Computed values

The (001) face of altaite (lead telluride) (9.8 Å film) was studied in HSE06 hybrid DFT, where its calculated band gap equals 1.30 eV. Measurements on bulk PbTe (Fm-3m) find a band gap of 0.29 eV (powder, diffuse reflectance).
A (100)-cut slab of TiGa3 (about 8 Å thick, with Al for the outermost Ga) was studied in DFT-LDA, where its calculated band gap equals 0.00 eV.
Sb2O3 (Pccn) was studied in HSE06 hybrid DFT, where its calculated band gap equals 2.82 eV. When it is measured, the optical gap is 3.3 eV (orthorhombic).
HfZrTi2O8 (P1, no. 1) was studied in HSEsol, where its calculated band gap equals 4.46 eV.
WMoS3Te (Pm) was studied in r2SCAN+rVV10, where its calculated band gap equals 0.99 eV.
KO3Cl phase II was studied in GW (G0W0@PBE), where its calculated band gap equals 8.52 eV. Measurements on KO3Cl (P21/m) find a band gap of 8.0 eV (reflection and photoemission yield spectra).
Within DFT (PBEsol), MnNbC2 (P63/mmc) is found to have a calculated band gap of 0.00 eV.
The (001) surface of PbCl2-type ThS2 (Pnma) (4.3 Å film) was studied in r2SCAN+D3(BJ), where its calculated band gap equals 3.51 eV.
Within r2SCAN meta-GGA, 2H-tungsten ditelluride is found to have a calculated band gap of 0.94 eV. Experiment gives WTe2 (Pmn21) a band gap of 0.07 eV (nanostructure, 1 layer, micro-focus laser ARPES at 30-40 K).
Within PBE0@PBE, an ultrathin sheet of Ga3TeSe2 (Cm, no. 8) (1 layer) is found to have a calculated band gap of 3.19 eV.
Within DFT (PBEsol), the (111) surface of L12 TiPt3 (Pm-3m) (9.0 Å film) is found to have a calculated band gap of 0.00 eV.
a W3GeSi5(010) slab (Fmm2, no. 42) (13.7 Å film) was studied in r2SCAN+SOC, where its calculated band gap equals 0.00 eV.
diamond cubic Si (Fd-3m) was studied in DFT-LDA, where its calculated band gap equals 0.48 eV. Experimentally, it has a band gap of 1.1 eV (bulk).
The (100) surface of Si3C2Ge (Imm2) (9.6 Å film) was studied in DFT (PBEsol), where its calculated band gap equals 0.56 eV.
Within PBE0@PBE, a BaCaF4(11-20) slab (R-3m, no. 166) (4.1 Å film) is found to have a calculated band gap of 8.45 eV.
cubic perovskite cesium calcium fluoride was studied in PW91, where its calculated band gap equals 6.98 eV.